PBEsol run on beta-silver gallate finished: enthalpy of formation = -1.17 eV per atom
HSE06 run on intermetallic Nb3WMo2 (Imma), (001) surface, 13.6 Å thick film (remark: doubtful: it includes the strain energy of another functional's geometry) finished: surface energy γ = 3.01 J/m2
r2SCAN run on tantalum cobalt iridium germanide Ta4CoIr3Ge4 (R3m) finished: density = 12.64 g/cc, mean NN distance = 2.519 Å, lattice parameter a = 8.485 Å, lattice constant c = 10.43 Å, avg. distance from Co to its 8 NNs = 2.535 Å, avg. distance from Ir to its 8 NNs = 2.627 Å
rev-vdW-DF2 run on Ag5Bi2O6 (P-31m), Cu substituting for Ag (3-fold site), 1 in 15 (remark: doubtful: it includes the strain energy of another functional's geometry) finished: substitution energy E_sub = -0.27 eV
r2SCAN+rVV10 run on hexagonal magnesium diboride, substitutional nickel on the magnesium site, 1 in every 8 substituted finished: density of states N(E) averaged over approximately E_F ± 0.4 eV = 0.219 states/eV per atom
HSE06 run on intermetallic NbCuAl2 (P4/mmm), substitutional zinc on the copper site, 1 in every 8 substituted finished: density of states N(E) averaged over approximately E_F ± 0.4 eV = 0.193 states/eV per atom
PBEsol run on CrMo2CN2 (P-6m2), substitutional sulfur on the nitrogen site, 1 in every 8 substituted finished: substitution energy E_sub = 1.27 eV
PET-MAD-S 1.6 (machine-learned potential) run on NbW3CN3 (P-6m2), Mo substituting for W, 1 in 9 finished: substitution energy E_sub = -0.38 eV
RS-DDH run on Na2HSI (P2_1/m), substitutional chlorine on the sulfur site, 1 in every 8 substituted finished: calculated max. energy gap near E_F = 3.809 eV, calculated ε(lowest unoccupied) − ε(highest occupied) = 3.809 eV, net μ_spin per cell = 1 μ_B
LDA run on intermetallic BaSrPdAg (F-43m), neutral strontium vacancy, 32-atom cell, μ_i = μ_i(pure element) (remark: doubtful: it includes the strain energy of another functional's geometry) finished: formation energy = 1.86 eV
r2SCAN run on Y4AsSe3 (I4/mmm), N substituting for Se (site 1 of 2), 1 in 12 finished: substitution energy E_sub = 1.19 eV
PBEsol run on rubidium terbium cadmium telluride RbTbCdTe3 (Cmcm) (remark: not the ground state) finished: lattice parameter a = 4.458 Å, cell length b = 16.09 Å, lattice constant c = 11.63 Å
PBEsol run on TiFeP (Pnma), (001) surface, 10.1 Å film finished: electron work function = 3.83 eV
PBEsol run on HfPd3 (R-3m), (0001) surface, 11.5 Å film finished: surface energy γ = 1.81 J/m2
PBEsol run on barium strontium gold phosphide BaSrAu2P2 (I-4m2) (remark: doubtful: it relaxed to a cell whose proportions differ from the given one's by over 8%) finished: density of states N(E) averaged over approximately E_F ± 0.4 eV = 0.290 states/eV per atom
HSE06 run on Ru3WNi2Cu2Al8 (Fmmm) finished: calculated bandgap = 0.00 eV
r2SCAN+D3(BJ)-ATM run on InAl4P5 (Cm) finished: calculated max. energy gap near E_F = 1.837 eV, calculated ε(lowest unoccupied) − ε(highest occupied) = 1.837 eV
r2SCAN+rVV10 run on AuAg3In (R3m), Mg substituting for In, 1 in 7 finished: density of states N(E) averaged over approximately E_F ± 0.4 eV = 0.295 states/eV per atom
r2SCAN+D3(BJ) run on barium cadmium bismuth fluoride BaCdBiF (P4/nmm) finished: volume = 26.4 Å³ per atom
vdW-DF2 run on intermetallic MgPt4Ni4 (I4/mmm) finished: enthalpy of formation = -0.24 eV per atom
HSE06 run on intermetallic Mg4In5Ga, (001) thin film, ≈14-Å-thick layer with the outermost In substituted by Pb, indices in the ordered crystal's lattice basis finished: electron work function = 3.81 eV
HSE06 run on cotunnite-type MnF2 (Pnma) (remark: not the ground state) finished: volume = 11.3 Å³ per atom [observed: MnF2 (P42/mnm): volume 13.11 Å³/atom (diffraction)]
r2SCAN run on body-centered cubic niobium metal, substitutional lanthanum, 1 in every 32 substituted finished: density of states N(E) averaged over approximately E_F ± 0.4 eV = 1.340 states/eV per atom
r2SCAN run on CsNiC2N2Br (I4/mmm), neutral nitrogen vacancy, 28-atom cell, μ_i = μ_i(pure element) finished: formation energy = 5.08 eV
r2SCAN run on intermetallic Pd4Ag (Immm), (010) surface, 7.8 Å thick film finished: surface energy γ = 1.59 J/m2
HSE06 run on Mg3Zn5S5Se3 (Pm), substitutional indium on the zinc site (site 4 of 5), 1 in every 10 substituted finished: calculated max. energy gap near E_F = 2.073 eV, calculated ε(lowest unoccupied) − ε(highest occupied) = 0.000 eV
HSE06 run on Sr3Al2SnO9 (P-3m1) finished: incompressibility = 164 GPa
PBEsol run on Ga3AlN2As2 (Cm), (010) surface, 5.3 Å thick film finished: conduction band minimum below the vacuum level = 4.39 eV
r2SCAN run on intermetallic YNi3Zn2 (Cmmm), neutral yttrium interstitial, 36 atoms per supercell finished: density of states N(E) averaged over approximately E_F ± 0.4 eV = 0.615 states/eV per atom
LDA run on A15 trimolybdenum silicide, substitutional indium on the silicon site, 25% In doping finished: density of states N(E) averaged over approximately E_F ± 0.4 eV = 0.487 states/eV per atom
RS-DDH run on Ga2Al2BAs5 (Cm), neutral aluminum-on-arsenic antisite (site 4 of 5), 30 atoms per supercell (remark: doubtful: the step to a band edge, which was taken from another method's bands, may not hold here) finished: calculated ε(lowest unoccupied) − ε(highest occupied) = 0.000 eV
PBEsol+DMFT run on calcium niobium platinum germanide Ca2NbPt3Ge4 (P-4m2) finished: largest screened d-shell local moment in the paramagnetic phase = 0.130 μ_B, maximum instantaneous local moment of a d shell = 1.774 μ_B